Simulation summary

We ran r2SCAN meta-GGA on the (001) surface of Ti4TaC4 in I4/m and found that its γ_surf is 1.85 J m-2. When a (311) slab of Sc2RhAl in Fm-3m is calculated with r2SCAN meta-GGA, the γ_surf is 1.47 J m-2. We ran r2SCAN meta-GGA on metallic rhodium (Rh) in Pm-3m and found that its attenuation length at a wavelength of 30.4 nm from time-dependent DFT is 13.5 nm, its attenuation length at a wavelength of 58.4 nm from time-dependent DFT is 6.4 nm, its 30.4 nm reflectivity calculated with time-dependent DFT is 2.52 % and its 58.4 nm reflectivity calculated with time-dependent DFT is 11.0 %. When As2Te2Se in R-3m is calculated with r2SCAN+D4, the min ω_opt(Γ) is 51 cm-1, the ω_max(Γ) with LO–TO splitting is 224 cm-1 and the static dielectric constant perpendicular to the layers is 20.92. We ran PBEsol, with independent particles on CoIn in P6/mmm (gap: HSE06) and found that its thickness for OD 3 at 193 nm is 52 nm, its Re(ñ) of the film at 193 nm is 1.19 and its imaginary refractive index k of the film at 193 nm is 2.14. When BaZn2O3 in Cmc2_1 is calculated with HSE06, on the structure from r2SCAN, the optical dielectric constant ε∞ calculated with HSE06 is 3.67. When Ni5Ge in Cmme is calculated with r2SCAN meta-GGA, the largest atomic magnetic moment is 0.62 Bohr magnetons, the volume magnetization μ0M is 0.00 T, the absolute DOS spin polarization at EF is 0.00 % and the min(E_non-FM) − EFM is -4 meV per magnetic atom. When a (110) slab of In2PbTe in I-42d is calculated with r2SCAN+rVV10, the γ_surf is 0.37 J m-2. We ran r2SCAN+rVV10 on Nb2SnB in P6_3/mmc and found that its magnetization M is 0.00 μ_B/atom. When Mg2SnGeN4 in Pmn2_1 is calculated with HSE06 hybrid DFT, the computed minimum direct energy gap is 2.73 eV. We ran r2SCAN meta-GGA on barium magnesium rhenium oxide (Ba2MgReO6) in Fm-3m and found that its largest atomic magnetic moment is 0.47 Bohr magnetons, its volume magnetization μ0M is 0.09 T, its absolute DOS spin polarization at EF is 100 % and its min(E_non-FM) − EFM is 16.4 meV per magnetic atom. Experiment gives Ba2MgReO6 (Fm-3m) a saturation moment per atom of 0.0307 μB (2 K, magnetometry at 7 T along the easy [110] axis). We ran r2SCAN meta-GGA on TiNb5 in Cmmm and found that its volume per atom is 17.9 Å³ per atom. When Zr8Sn4CN3 in P-3m1 is calculated with r2SCAN meta-GGA, the volume per atom is 17.5 Å³ per atom. When Sc3SiSe2 in Immm is calculated with r2SCAN meta-GGA, the formation enthalpy is -1.54 eV atom⁻¹. When Ca2BeN2 in I4/mmm is calculated with r2SCAN meta-GGA, the density is 2.69 g/cc, the decomposition energy (negative if stable) is -31 meV/atom and the E_coh is 4.65 eV atom⁻¹. We ran MPB, on r2SCAN with the gap of HSE06 on strontium zinc tantalate (Sr3ZnTa2O9) in P-3m1 and found that its minimum pitch between two waveguides at 450 nm is 791 nm. We ran Eliashberg theory (on r2SCAN's linear response, with PBEsol's spin-orbit correction) on Sr2PtCu in R3m and found that its Sommerfeld constant from r2SCAN with any spin-orbit coupling correction included is 8.52 mJ/(mol K²), its Tc (anisotropic Eliashberg, r2SCAN, any SOC correction included) is 0.0 K, its electron-phonon coupling constant λ is 0.22, its isotropic Eliashberg Tc is 0.0 K, its λ⟨ω²⟩ (r2SCAN, with any SOC correction) is 34 meV² and its Allen-Dynes logarithmic average frequency ωln (r2SCAN, any SOC correction included) is 9.4 meV. We ran HSEsol on CsEr2Cu3S5 in Cmcm (remark: 4f levels left out) and found that its computed minimum direct energy gap is 2.45 eV and its computed Eg (with SOC) is 2.43 eV. We ran an index that was given by hand on Heusler YAu2In in Fm-3m (gap: HSE06) (remark: with an index that was given by hand) and found that its mask's best-focus shift between two pitches is 12.1 nm, its thickness for OD 3 at 193 nm is 50 nm, its dense L/S contrast of the mask is 92.4 %, its Re(ñ) of the film at 193 nm is 1.15 and its imaginary refractive index k of the film at 193 nm is 2.23. We ran HSE06 hybrid DFT on α-samarium metaborate (remark: without LO-TO splitting) and found that its highest phonon wavenumber at q = 0 (without LO–TO splitting) is 1457 cm-1. When ZnMnSi2O6 in C2/c is calculated with HSE06 hybrid DFT, the computed minimum direct energy gap is 3.94 eV. We ran r2SCAN meta-GGA on Ti2InN MAX phase and found that its superconducting gap variation across the Fermi surface (r2SCAN, SOC-corrected where applicable) is 119 %, its London magnetic penetration depth of the defect-free crystal (r2SCAN plus any SOC correction) is 70 nm, its ξ0 (clean limit, r2SCAN + any SOC correction) is 327 nm, its λ⟨ω²⟩ (r2SCAN, with any SOC correction) is 537 meV² and its Allen-Dynes logarithmic average frequency ωln (r2SCAN, any SOC correction included) is 27.7 meV. When TmTa2N4 in Cmcm is calculated with r2SCAN meta-GGA, the modulus of elasticity in shear is 168.2 GPa and the Young's modulus E is 419 GPa. When Ta3Mo in Immm is calculated with r2SCAN meta-GGA, the ω_log (r2SCAN) is 14.7 meV, the clean-limit London penetration depth (r2SCAN) is 37 nm, the clean-limit coherence length (r2SCAN) is 269 nm, the relative spread of the superconducting gap Δk across the Fermi surface in r2SCAN is 51 % and the r2SCAN-calculated λ × mean-squared phonon energy is 166 meV².